Computed values

* monoclinic Mo3S4Se2 (space group Cm), at 6 GPa: HSE12 calculated smallest direct gap 1.734 eV
* hexaiodobenzene (periodobenzene), -1.5% biaxial strain in the (001) plane: rVV10 mean electron mass 0.57 m_e
* ScInSe2 (space group R-3m), on the lattice of DyInSe2: HSE06 hybrid DFT calculated band gap 0.91 eV
* tetragonal ScLuH4F2 (space group I4/mmm), on the lattice of LuAlH4F2: r2SCAN meta-GGA calculated smallest direct gap 2.266 eV
* monoclinic NbSn2Se5S (space group Cm): r²SCAN+D3(BJ) mean distance from the Nb site to its 6 nearest neighbours 2.575 Å
* hexagonal PdZr3Hf3Sb2 (space group P-62m): SCAN density of states within about 0.2 eV of the Fermi level 0.613 states/eV per atom
* monoclinic Au2InSb (space group P21/m): r²SCAN+rVV10 density of states within about 0.2 eV of the Fermi level 0.416 states/eV per atom
* trigonal V2SnS5Te (space group P3m1): rMS-RPBEl (remark: doubtful: it includes the strain energy of another functional's geometry) energy of formation -0.39 eV/atom
* hexagonal GaAuSc (space group P-62m): SCAN density of states within about 0.2 eV of the Fermi level 0.217 states/eV per atom
* orthorhombic In3PtLaMg (space group Pmma): r2SCAN meta-GGA calculated band gap 0.00 eV
* tetragonal Ga4C2SSe (space group I-4), on the lattice of Al4C2SSe: DFT (PBEsol) calculated band gap 1.34 eV
* trigonal Ag2CaBaAs2 (space group P-3m1), +1.5% uniaxial strain along [11-20]: GW (G0W0@HSE06) calculated smallest direct gap 0.423 eV
* orthorhombic C2Si3 (space group Imma), at 4.5 GPa: GFN1-xTB (tight binding) (remark: doubtful: it relaxed to a cell whose proportions differ from the given one's by over 8%) density of states within about 0.2 eV of the Fermi level 0.206 states/eV per atom
* monoclinic SnCuO2 (space group C2/m), -1.5% biaxial strain in the (010) plane: r²SCAN+D3(BJ) largest spin moment on one atom 0.619 μB, energy relative to the unstrained cell 2.748 meV/atom, mean in-plane stress, positive in tension -1.817 GPa
* AuHSe (space group P-1): r²SCAN+D3(BJ) density of states within about 0.2 eV of the Fermi level 0.436 states/eV per atom, shear modulus (Hill average) 8.75 GPa, Young's modulus (Hill average) 22.53 GPa, Poisson's ratio (Hill average) 0.288
* baddeleyite-type TaNO, at 5 GPa: HSE06 hybrid DFT mean electron mass 0.82 m_e
* InGa3S4 (space group R3m): PET-OMAD-S+D3(BJ) (machine-learned potential) bulk modulus 41 GPa
* trigonal Co3Fe2Ge (space group P-3m1): SevenNet-l3i5 (machine-learned potential) elastic constant C11 262.6 GPa, elastic constant C12 135.7 GPa, elastic constant C13 112.7 GPa, elastic constant C33 305.9 GPa, elastic constant C44 29.53 GPa
* monoclinic Cd2Ge3O8 (space group C2/m), -1.2% uniaxial strain along [100]: r2SCAN meta-GGA lattice constant a 10.77 Å, lattice constant b 5.859 Å, lattice constant c 4.960 Å, density 6.399 g/cm³, mean distance to the nearest neighbour 1.933 Å, shortest distance from O to its first shell of neighbours 1.862 Å
* hexagonal AuMo4GeC2 (space group P-6m2), -2.4% uniaxial strain along [11-20]: HISS density of states within about 0.2 eV of the Fermi level 0.373 states/eV per atom, energy relative to the unstrained cell 6.752 meV/atom, uniaxial stress, positive in tension -7.003 GPa
* wadsleyite-type zinc orthosilicate, -3.6% biaxial strain in the (100) plane: DFT (PBEsol) volume 9.6 Å³/atom; vs experiment: unstrained Zn2SiO4 (Imma): volume 9.90 Å³/atom (diffraction)
* Ta5WMn4 (space group P4/mmm), at 12 GPa: HISS volume 14.1 Å³/atom
* hexagonal Cu7Rh (space group P-6m2): GFN1-xTB (tight binding) shear modulus (Hill average) 14.98 GPa, Young's modulus (Hill average) 42.35 GPa, elastic constant C11 129.0 GPa, elastic constant C12 89.68 GPa, elastic constant C13 45.61 GPa, elastic constant C33 122.8 GPa
* RbMgAuTe2 (space group I-4m2): DFT (PBEsol) (remark: without LO-TO splitting) top optical phonon 255 cm-1
* monoclinic Ag4Au3Mg2 (space group C2/m), at 5 GPa: DFT (PBEsol) volume 16.2 Å³/atom
* CdAlCl5 (space group Immm): HSE12 calculated band gap 3.38 eV
* orthorhombic Al5AuMoNb (space group Pmm2): HSE06 hybrid DFT density of states within about 0.2 eV of the Fermi level 0.254 states/eV per atom
* trigonal Ga2Mn2S5 (space group P-3m1), no spin: r²SCAN-L density of states within about 0.4 eV of the Fermi level 0.513 states/eV per atom
* Ga3N2As (space group R3): r2SCAN meta-GGA volume 14.8 Å³/atom
* monoclinic Al4Ga2P3As3 (space group Pm), -1.5% biaxial strain in the (001) plane: DFT (PBEsol) hole mass (harmonic mean over directions) 0.256 m_e, energy relative to the unstrained cell 5.469 meV/atom, mean in-plane stress, positive in tension -2.716 GPa
* rhombohedral Ni3Pt2Co2 (space group R-3m), -1.2% uniaxial strain along [1-100]: PBEsol+DMFT largest lasting moment of a d shell in the paramagnet 1.430 μB, largest instantaneous moment of a d shell 1.841 μB, mass enhancement of the quasiparticles 3.197
* monoclinic SnNaF2Br (space group P21/m): PET-MAD-S 1.6 (machine-learned potential) shear modulus (Hill average) 9.61 GPa, Young's modulus (Hill average) 25.64 GPa, Poisson's ratio (Hill average) 0.334, longitudinal speed of sound in a polycrystal 3.042 km/s, transverse speed of sound in a polycrystal 1.520 km/s, elastic Debye temperature 184.8 K